Within DFT-r2SCAN, Ni2Cu (Cmcm) is found to have a volume of 10.8 Å³ per atom.

Within r2SCAN+rVV10, C17H14O8 (No. 2) is found to have a volume of 9.0 Å³ per atom.

Within r2SCAN+U, Cu2CrF6 (No. 58) is found to have a volume of 12.7 Å³ per atom.

BaSnPoO6 (No. 149) was studied in DFT-r2SCAN, where its volume equals 16.8 Å³ per atom.

Rh5Zn4Ge (No. 123) was studied in DFT-r2SCAN, where its volume equals 13.4 Å³ per atom.

Y3CoZn (No. 12) was studied in DFT-r2SCAN, where its volume equals 24.2 Å³ per atom.

Within DFT-r2SCAN, CrIr2Pt (No. 123) is found to have a volume of 14.1 Å³ per atom.

Within r2SCAN+rVV10, C16H17BrO4 (P21) is found to have a volume of 10.0 Å³ per atom.

Within DFT-r2SCAN, Mg5TiO4(BO3)2 (No. 26) is found to have a volume of 9.6 Å³ per atom.

Zr3CoGe3 (No. 12) was studied in DFT-r2SCAN, where its volume equals 17.4 Å³ per atom.

NbRe (No. 221) was studied in DFT-r2SCAN, where its volume equals 16.2 Å³ per atom.

Rb3Np2VS6 (C2/m) was studied in r2SCAN+rVV10, where its volume equals 26.1 Å³ per atom.

MnNiPd2 (No. 139) was studied in DFT-r2SCAN, where its volume equals 13.8 Å³ per atom.

Measurements on NaSCN·2H2O (C2/c) find a volume of 12.47 Å³/atom (diffraction). NaSCN·2H2O (No. 15) was studied in r2SCAN+rVV10, where its volume equals 11.9 Å³ per atom.

Within r2SCAN+rVV10, C14H14CdN6O3S2 (No. 15) is found to have a volume of 10.8 Å³ per atom.

Cs4TlI5 (No. 79) was studied in r2SCAN+rVV10, where its volume equals 53.5 Å³ per atom.

Within DFT-r2SCAN, La2Rh3IrSi4 (No. 115) is found to have a volume of 17.6 Å³ per atom.

Within DFT-r2SCAN, YMg9Ag3 (No. 12) is found to have a volume of 21.2 Å³ per atom.

Within r2SCAN+U, CuPtWO6 (No. 7) is found to have a volume of 10.9 Å³ per atom.

CaTiSe3 (No. 194) was studied in r2SCAN+rVV10, where its volume equals 23.7 Å³ per atom.

Sr3Ni4Zn4 (No. 217) was studied in DFT-r2SCAN, where its volume equals 19.4 Å³ per atom.

Within DFT-r2SCAN, PrIr2B2 (No. 70) is found to have a volume of 15.1 Å³ per atom.

Within DFT-r2SCAN, La4CoAg2 (No. 12) is found to have a volume of 28.9 Å³ per atom.

Experiment gives CuAuF5 (P-1) a volume of 13.74 Å³/atom (diffraction). CuAuF5 (No. 2) was studied in DFT-r2SCAN, where its volume equals 13.7 Å³ per atom.